Calculated properties

r2SCAN meta-GGA predicts that Y₈Ni in No. 189 has a volume of 30.0 Å³/atom. r2SCAN meta-GGA gives ScMgAg₃ in No. 63 a volume of 18.4 Å³/atom. r2SCAN meta-GGA gives V₃P in No. 82 a volume of 12.7 Å³/atom. r2SCAN+rVV10 predicts that Cs₂Hg₂SnCl₄ in No. 139 has a volume of 31.5 Å³/atom. r2SCAN+U predicts that Li₄CrW₂SbO₁₂ in No. 1 has a volume of 10.0 Å³/atom. r2SCAN meta-GGA gives CeIrSi3 in I4mm a volume of 17.6 Å³/atom. r2SCAN meta-GGA gives Y₂MnFe₂ in No. 59 a volume of 19.9 Å³/atom. r2SCAN meta-GGA gives Li₃ErAs₂ in No. 164 a volume of 17.1 Å³/atom. r2SCAN meta-GGA gives YbBe₂H₆ in No. 2 a volume of 9.4 Å³/atom. r2SCAN+rVV10 predicts that CaLa₄P₅ in No. 71 has a volume of 27.2 Å³/atom. r2SCAN meta-GGA predicts that LaHfNbO6 in P-31c has a volume of 14.3 Å³/atom. r2SCAN+rVV10 gives Cs3La2NpSe6 in C2/m a volume of 35.2 Å³/atom. r2SCAN meta-GGA gives Ti₂PdPtCu₂Al₂ in No. 115 a volume of 14.3 Å³/atom. r2SCAN+rVV10 predicts that rock salt baria has a volume of 21.0 Å³/atom. r2SCAN+rVV10 predicts that C16H19BrN2O2 in P21 has a volume of 8.9 Å³/atom. r2SCAN meta-GGA gives Eu₄LuSn₃S₁₂ in No. 26 a volume of 22.7 Å³/atom. r2SCAN meta-GGA gives K3Sb2(NO3)2F7 in C2/m a volume of 15.0 Å³/atom. Measurements on it find a volume of 15.31 Å³/atom (diffraction). r2SCAN meta-GGA predicts that Sc₂IrCuAl₄ in No. 38 has a volume of 16.7 Å³/atom. r2SCAN meta-GGA gives YPt₂Zn₃ in No. 191 a volume of 17.0 Å³/atom. r2SCAN+U+rVV10 predicts that Cs₂MgCrBr₆ in No. 12 has a volume of 31.4 Å³/atom. r2SCAN meta-GGA predicts that MnAu3Zn2 in P4/mmm has a volume of 15.9 Å³/atom. r2SCAN meta-GGA predicts that Cs₂K(CO₃)₂ in No. 12 has a volume of 18.1 Å³/atom. r2SCAN meta-GGA predicts that NbZn4 in Imma has a volume of 14.8 Å³/atom. r2SCAN meta-GGA predicts that PdTe in Imm2 has a volume of 23.4 Å³/atom. As measured, PdTe (P63/mmc) has a volume of 21.17 Å³/atom (diffraction).